Calculated properties

[HSE06] Ba2NiGe (R3m, rhombohedral): volume per atom = 37.1 Å3/atom
[HSE06] Li3Au3H4F2 (Cm, monoclinic) (remark: doubtful: the cell and its end members may not have kept one structure): enthalpy of mixing ΔH_mix from the R-3m end members LiAuH2 and LiAuF2 = -61.22 meV atom⁻¹
[vdW-DF3-opt1] ScAuS2 (R-3m): calculated band gap = 0.86 eV
[r2SCAN] MnPtCu2 (I4/mmm, tetragonal): minimum optical phonon frequency ω_min at the Γ point (imaginary modes negative) = 145.2 cm-1
[PBEsol] TaSi3C4 (P3m1) (remark: doubtful): ρ(300 K) = 226.8 uOhm cm
[LDA] MgHgZn3Se5 (R3m, rhombohedral): volume per atom = 23.8 Å3/atom
[r2SCAN+D3(BJ)-ATM] Ca6SeTe5 (C2/m, monoclinic) (remark: doubtful): electron effective mass = 0.37 m_e
[PBEsol] MoNiSi2 (P4/nmm) (remark: doubtful): ρ(300 K) = 33.1 uOhm cm
[r2SCANh] LaCuSnS3 (P21/m): calculated minimum direct band gap = 2.321 eV
[PBEsol] CsK2Na2H5 (C2/m, monoclinic): bulk modulus B = 12 GPa
[PBEsol] Hf2Pt2S2Te5Se (Cm, monoclinic) (remark: without LO-TO splitting): top zone-centre optical mode = 373 cm-1
[HISS] AgErTe2 (R-3m): largest single-site spin moment (m_max) = 3.012 Bohr magnetons
[r2SCAN+D3(BJ)-ATM] Cd2SiS4 (I-42m, tetragonal): enthalpy of formation = -0.86 eV/atom
[r2SCAN] La6Te4SO (C2/m, monoclinic), at 4 GPa: density of states N(E) averaged over approximately EF ± 0.4 eV = 0.534 states/eV per atom
[HSE06] Ba2MnTeO6 (Fm-3m, cubic), -1.5% biaxial strain parallel to (001) (remark: not the ground state): volume per atom = 13.7 Å3/atom; vs lab value: unstrained Ba2MnTeO6 (Fm-3m): volume = 13.91 Å³/atom (diffraction)
[r2SCAN+D3(BJ)] PoTe3Cl4 (Cm) (remark: doubtful): harmonic mean of the directional hole effective masses = 1.909 m_e